{"compound": "Ag2AsOF5", "space_group": "#44", "method": "hybrid DFT (HSE06)", "volume [Å³ per atom]": 17.9}
{"compound": "InScS2", "space_group": "#194", "system": "(10-10) in-plane biaxial strain of -1%", "method": "DFT-PBEsol", "computed smallest direct gap [eV]": 1.029}
{"compound": "NiPd2Fe", "space_group": "#10", "system": "at p = 8 GPa", "method": "WC", "density of states within about 0.2 eV of the Fermi level [states/eV per atom]": 0.941, "mean Fermi velocity [10⁵ m/s]": 3.116, "spin polarisation near the Fermi level [%]": -69.20, "largest spin moment on one atom [μB]": 3.034}
{"compound": "PbSe", "space_group": "#139", "observed": "PbSe (Fm-3m): shear modulus 25.4 GPa, Young's modulus 64.8 GPa; PbSe (rock salt, Fm-3m): Poisson's ratio 0.29 (ultrasonic sound velocity)", "method": "rev-vdW-DF2", "shear modulus (Hill average) [GPa]": 28.30, "Young's modulus (Hill average) [GPa]": 71.46, "Poisson's ratio (Hill average)": 0.263}
{"compound": "Ba2HfOS3", "space_group": "Immm", "system": "-0.5% biaxial strain in the (001) plane", "method": "evGW0@r2SCAN", "computed smallest direct gap [eV]": 3.177}
{"compound": "CoCr5", "space_group": "#65", "method": "DFT-PBEsol", "remark": "not the ground state", "density [g/cm³]": 7.987, "mean distance to the nearest neighbour [Å]": 2.393, "lattice constant a [Å]": 2.831, "lattice constant b [Å]": 11.84, "lattice constant c [Å]": 3.956, "mean distance from the Cr site to its first shell of neighbours [Å]": 2.518}
{"compound": "chalcopyrite ZnSiAs2", "space_group": "I-42d", "system": "+2.4% uniaxial strain along [001]", "observed": "unstrained ZnSiAs2 (I-42d): smallest direct gap 2.12 eV (300 K, reflectance spectra)", "method": "B3LYP", "computed smallest direct gap [eV]": 2.237}
{"compound": "La3Fe2Ge2", "space_group": "Immm", "method": "DFT-PBEsol", "density of states within about 0.2 eV of the Fermi level [states/eV per atom]": 0.885, "shear modulus (Hill average) [GPa]": 29.08, "Young's modulus (Hill average) [GPa]": 77.75, "Poisson's ratio (Hill average)": 0.337, "longitudinal speed of sound in a polycrystal [km/s]": 4.070, "transverse speed of sound in a polycrystal [km/s]": 2.020}
{"compound": "Au2CdGeS4", "space_group": "Pmn21", "system": "-1.6% biaxial strain in the (100) plane", "method": "DFT (r2SCAN)", "lattice constant a [Å]": 7.971, "lattice constant b [Å]": 7.085, "lattice constant c [Å]": 6.482, "density [g/cm³]": 6.416, "mean distance to the nearest neighbour [Å]": 2.295, "shortest distance from Cd to its first shell of neighbours [Å]": 2.541}
{"compound": "PdSrS2O", "space_group": "#63", "method": "rVV10", "computed band gap [eV]": 0.00}
{"compound": "CBr4 phase II", "method": "HSE06+D3(BJ)", "computed band gap [eV]": 4.24}
{"compound": "ScRh4Al3", "space_group": "Pmmm", "system": "on the lattice of ScRh4Ga3", "method": "DFT (r2SCAN)", "density of states within about 0.2 eV of the Fermi level [states/eV per atom]": 0.277}
{"compound": "Sc2YLa3O6", "space_group": "#12", "method": "LAK", "density of states within about 0.4 eV of the Fermi level [states/eV per atom]": 0.319}
{"compound": "ScBiO3", "space_group": "Cc", "method": "B3PW91", "computed band gap [eV]": 4.19}
{"compound": "Zn4Pb4Se7Te", "space_group": "#156", "method": "AM05", "remark": "doubtful: it includes the strain energy of another functional's geometry", "energy of formation [eV per atom]": -0.44}
{"compound": "zircon-type ScVO4", "space_group": "I41/amd", "observed": "optical gap 3.49 eV (77 K, lowest band of the luminescence excitation spectrum)", "method": "hybrid DFT (HSE06)", "computed band gap [eV]": 4.23}
{"compound": "ZnAs2Te", "space_group": "#160", "system": "(0001) in-plane biaxial strain of -0.5%", "method": "r2SCAN+D4", "hole mass (harmonic mean over directions) [m_e]": 0.252, "energy relative to the unstrained cell [meV/atom]": 0.493, "mean in-plane stress, positive in tension [GPa]": -0.588}
{"compound": "SrVSb2", "space_group": "R-3m", "method": "DFT-PBEsol", "computed band gap [eV]": 0.00}
{"compound": "Pt2Pu2Ge", "space_group": "#127", "method": "PET-OMat-S (machine-learned potential)", "remark": "not the ground state", "lowest optical phonon at the zone centre (negative if imaginary) [cm⁻¹]": 31.07}
{"compound": "CaTiN2O8", "space_group": "P-3", "method": "DFT-PBEsol", "lowest optical phonon at the zone centre (negative if imaginary) [cm⁻¹]": 67.37, "mean electronic relative permittivity": 4.769, "long-wavelength refractive index (mean over directions)": 2.184, "birefringence (extraordinary less ordinary index)": -0.072}
{"compound": "4H-SiC", "observed": "electron mass 0.36 m_e (4H, 300 K)", "method": "hybrid DFT (HSE06)", "mean electron mass [electron masses]": 0.34}
{"compound": "Ge2Sn2SeTe3", "space_group": "#12", "method": "DFT (r2SCAN)", "remark": "doubtful: the gap is so narrow that the bands may be inverted", "hole mass (harmonic mean over directions) [m_e]": 0.032}
{"compound": "Sc4CGa2", "space_group": "#139", "system": "constrained to the Y4CGa2 lattice", "method": "DFT (r2SCAN)", "remark": "doubtful: the average over energy may be far from the value at the Fermi level itself, and can even change the other way", "density of states within about 0.2 eV of the Fermi level [states/eV per atom]": 0.277}
{"compound": "CoMgK2H6", "space_group": "#164", "method": "DFT (r2SCAN)", "lattice constant a [Å]": 5.770, "lattice constant c [Å]": 4.820, "density [g/cm³]": 2.001, "mean distance to the nearest neighbour [Å]": 1.868, "shortest distance from K to its first shell of neighbours [Å]": 2.719, "longest distance from K to its first shell of neighbours [Å]": 2.906}